tetradymite (Bi2STe2) by TM (remark: doubtful: it includes the strain energy of another functional's geometry) => formation energy -0.3 eV per atom
Pt5Au3 (R-3m) by DFT (r2SCAN) => lattice constant a 5.648 Å, lattice constant c 13.95 Å, density 20.24 g/cm³, mean distance to the nearest neighbour 2.824 Å
MnAl2Sn intermetallic (P6_3/mmc) by DFT (r2SCAN) => volume 16 Å³ per atom
BaMgAu (P-62m) by SevenNet-0 (machine-learned potential) (remark: doubtful: it relaxed to a cell whose proportions differ from the given one's by over 8%) => volume 30 Å³ per atom
Cu3Co4Ru (Cm) by DFT (PBEsol) => magnetic moment 0.8 μB per atom
Ni4Cu5Sn3 intermetallic (P3m1), (11-20)-plane biaxial strain: +0.5% by DFT (r2SCAN) => lattice constant a 4.233 Å, lattice constant c 10.38 Å, density 9.408 g/cm³, mean distance to the nearest neighbour 2.561 Å, shortest distance from Cu to its first shell of neighbours 2.541 Å, longest distance from Cu to its first shell of neighbours 2.972 Å
Ag3PtCu2Al10 intermetallic (Amm2) by DFT (r2SCAN) => density of states within about 0.4 eV of the Fermi level 0.342 states/eV per atom
KTlCl4 (I41/a), +1.5% biaxial strain in the (100) plane by hybrid DFT (HSE06) => volume 33 Å³ per atom; vs experiment: unstrained KTlCl4 (I41/a): volume = 30.33 Å³/atom (diffraction)
U2Mn intermetallic (P6/mmm) by DFT (PBEsol) => density of states within about 0.2 eV of the Fermi level 1.674 states/eV per atom, mean Fermi velocity 2.037 10⁵ m/s, spin polarisation near the Fermi level 10.50 %, shear modulus (Hill average) 117.1 GPa, Young's modulus (Hill average) 290.2 GPa, elastic constant C11 358.6 GPa
rubidium copper manganese telluride (RbCuMnTe2) (I-4m2), +2.4% [001] uniaxial strain, lateral dimensions fixed by hybrid DFT (HSE06) => magnetic moment 1.0 μB per atom
indium scandium nitride (In2Sc3N5) (R3m) by DFT (PBEsol) => electron effective mass 0.23 electron masses
MgTaRuIr (F-43m) by HSE03 => calculated smallest direct gap 0.307 eV
B2 AlRh, (110)-plane biaxial strain: -1% by TPSS => volume 13 Å³ per atom
cesium rubidium sodium arsenide (CsRbNaAs) (P6_3mc) by DFT (LDA) (remark: doubtful: the gap is so narrow that the bands may be crossed or inverted) => calculated smallest direct gap 0.087 eV
SnV3S5Te3 (P3m1) by DFT (LDA) => density of states within about 0.4 eV of the Fermi level 0.607 states/eV per atom, spin polarisation near the Fermi level -16.10 %, largest spin moment on one atom 0.746 μB
C22H14N2 (P2_1/c), under an applied pressure of 3 GPa by r2SCAN+D3(BJ) => lattice constant a 8.854 Å, lattice constant b 4.997 Å, lattice constant c 14.56 Å, density 1.678 g/cm³, mean distance to the nearest neighbour 1.154 Å, shortest distance from N to its first shell of neighbours 1.010 Å